First-principles data

compound; space group; system; expt.; functional; result
α-quartz SiO2; P3121; external pressure of 20 GPa; -; PET-MAD-S 1.6 (machine-learned potential); lowest zone-center optical phonon frequency (negative if imaginary) 179.3 1/cm
InTe; P63/mmc; -; InTe (I4/mcm): bulk modulus 28.7 GPa (high-pressure diffraction); DFT (LDA); bulk elastic modulus 24 GPa
rhombohedral ordered Sn0.2Si0.8C; R3m; ε_biax = +1.5% in the (0001) plane; -; GFN1-xTB (tight binding); me* 0.65 m0
monoclinic ordered TiNiGe0.5Si1.5; Pm; +2% axial strain in the [100] direction; -; r2SCAN+rVV10; near-Fermi-level density of states (DOS, window half-width ≈ 0.2 eV) 0.577 states/eV per atom
SnGe2Si5; P3m1; at 4 GPa; -; DFT (LDA); near-Fermi-level density of states (DOS, window half-width ≈ 0.2 eV) 0.125 states/eV per atom
orthorhombic Mn3SnSeO8; Fdd2; -; -; DFT (r2SCAN); net magnetic moment μ 0.0 μB/atom
tetragonal Ba2ZrSi2O8; P4bm; ε_biax = +1.5% in the (001) plane; -; DFT-PBE; out-of-plane strain ε⊥ for the (001) orientation -1.660 %
In2PAs; Ima2; -; -; MACE-MPA-0 (machine-learned potential); V/N 28 Å^3/atom
Ru3NiCuAl3; Amm2; +1% biaxial strain in the (001) plane, other dimensions held; -; DFT-PBEsol; "near-Fermi-level density of states (DOS, window half-width ≈ 0.2 eV) 0.961 states/eV per atom; strain energy 3.981 meV/atom; average in-plane stress (tensile positive) 4.785 GPa"
NiAs-type CrSb; -; -; ordered moment 2.8 μB (NiAs type, for Cr, neutron diffraction); PBE+rVV10L; "near-Fermi-level density of states (DOS, window half-width ≈ 0.2 eV) 0.564 states/eV per atom; Fermi velocity averaged over the Fermi surface 4.633 10⁵ m/s; DOS spin polarization near EF 31.86 %; largest on-site spin moment 2.857 μ_B"
orthorhombic ordered Hf0.25Ti0.75O2; Cmmm; -; -; DFT-PBEsol; hole effective mass (harmonic mean over directions) 2.510 m0
SnCd3S4; Pm; on the lattice of SnGe3S4; -; DFT (LDA); near-Fermi-level density of states (DOS, window half-width ≈ 0.2 eV) 0.104 states/eV per atom